{"compound": "Cs2K2BeP2", "space_group": "R-3m", "method": "HSE", "theoretical bandgap energy [eV]": 1.7}
{"compound": "Mg2MnO3", "space_group": "P2/c", "method": "HSE", "theoretical bandgap energy [eV]": 4.0}
{"compound": "TlV3O8", "space_group": "P21/m", "method": "r²SCAN", "theoretical bandgap energy [eV]": 2.0}
{"compound": "Na5YO4", "space_group": "P21212", "method": "HSE", "theoretical bandgap energy [eV]": 3.9}
{"compound": "TaNi2Zn", "space_group": "Fm-3m", "method": "r²SCAN", "theoretical bandgap energy [eV]": 0.0}
{"compound": "NiCl2", "space_group": "Fd-3m", "method": "r2SCAN+rVV10", "theoretical bandgap energy [eV]": 2.3, "experimental value": "NiCl2 (R-3m): band gap 4.7 eV (single crystal, 100 K, photoconductivity)"}
{"compound": "LiAgAl2Te4", "space_group": "I-42m", "method": "HSE", "theoretical bandgap energy [eV]": 2.0}
{"compound": "TiTaVB6", "space_group": "P6mm", "method": "GGA-PBE", "theoretical bandgap energy [eV]": 0.0}
{"compound": "NiInF6", "space_group": "P2/c", "method": "r2SCAN+U", "theoretical bandgap energy [eV]": 1.2}
{"compound": "Rb3LaF6", "space_group": "P-31c", "method": "HSE", "theoretical bandgap energy [eV]": 7.9}
{"compound": "SrCu2S2", "space_group": "I4/mmm", "method": "HSEsol", "theoretical bandgap energy [eV]": 2.0}
{"compound": "SiBPO6", "space_group": "P212121", "method": "r²SCAN", "theoretical bandgap energy [eV]": 7.4}
{"compound": "Ce2Lu2O7", "space_group": "P-4m2", "method": "r²SCAN", "theoretical bandgap energy [eV]": 2.0}
{"compound": "NaAg2SI", "space_group": "Amm2", "method": "HSE", "theoretical bandgap energy [eV]": 1.2}
{"compound": "RbAlS2", "space_group": "I-4", "method": "HSE", "theoretical bandgap energy [eV]": 3.9}
{"compound": "TbBeSi2", "space_group": "Cmcm", "method": "GGA-PBE", "remark": "4f levels left out", "theoretical bandgap energy [eV]": 0.0}
{"compound": "Ac3O3I2Cl", "space_group": "P21/m", "system": "no spin", "method": "r2SCAN+rVV10", "theoretical bandgap energy [eV]": 4.2}
{"compound": "RbBiF6", "space_group": "R-3m", "method": "GGA-PBE", "theoretical bandgap energy [eV]": 2.8}
{"compound": "CaThF5", "space_group": "P212121", "method": "r²SCAN", "theoretical bandgap energy [eV]": 0.7}
{"compound": "K4V7SbO20", "space_group": "Pc", "method": "r2SCAN+U", "theoretical bandgap energy [eV]": 0.6}
{"compound": "LaRuSi2", "space_group": "Cmcm", "method": "r²SCAN", "theoretical bandgap energy [eV]": 0.0}
{"compound": "Zr3Ir", "space_group": "I-42m", "method": "GGA-PBE", "theoretical bandgap energy [eV]": 0.0, "experimental value": "band gap 0 eV (a metal, no gap)"}
{"compound": "Ca3SbCl9", "space_group": "Pm-3m", "method": "r2SCAN+rVV10", "theoretical bandgap energy [eV]": 2.8}
{"compound": "CuI", "space_group": "C2/m", "method": "HSE", "theoretical bandgap energy [eV]": 0.4, "experimental value": "CuI (zincblende, F-43m): band gap 3.1 eV"}